Calculated properties

orthorhombic BaSrZnP2 [Cmc2_1, #36]
functional: r²SCAN
electron effective mass: 0.35 electron masses

tetragonal Lu2Ge2O7
functional: r2SCAN+D3(BJ)-ATM
formation energy: -2.85 eV per atom

hexagonal UReB3 [P6_3/mmc, #194], +3.6% biaxial strain parallel to (0001)
functional: SevenNet-l3i5 (machine-learned potential)
volume: 12.0 Å³ per atom
expt.: unstrained UReB3 (P63/mmc): volume = 11.40 Å³/atom (diffraction)

orthorhombic ZrTaMo4 [Cmmm, #65], [010], [001] shear strain component = +3.6%
functional: WC
density of states within about 0.2 eV of the Fermi level: 0.548 states/eV per atom

CuAlF6 [P-3], -2.4% biaxial strain in the (0001) plane, other dimensions held
functional: PBEsol+DMFT
largest lasting moment of a d shell in the paramagnet: 1.801 μB
largest instantaneous moment of a d shell: 1.848 μB

rhombohedral BaLa2Ir [R-3m, #166], -1% biaxial strain parallel to (0001)
functional: TM
density of states within about 0.2 eV of the Fermi level: 0.959 states/eV per atom
mean Fermi velocity: 2.888 10⁵ m/s
energy relative to the unstrained cell: 1.598 meV/atom
mean in-plane stress, positive in tension: -0.604 GPa

CdPb3Zn4Se8 [P3m1], on the lattice of CdHg3Zn4Se8
functional: CAM-B3LYP+SOC
calculated smallest direct gap: 3.417 eV

tetragonal Fe8Ag [I4/mmm, #139]
functional: PBEsol+DMFT
largest lasting moment of a d shell in the paramagnet: 1.935 μB
largest instantaneous moment of a d shell: 2.425 μB